DFT-PBE gives rutile GeO2 (uniaxial strain ε = -1.5% along [001]) (remark: doubtful) a computed band gap of 1.55 eV. When unstrained GeO2 (rutile, P42/mnm) is measured, the band gap is 4.68 eV (10 K, optical absorption).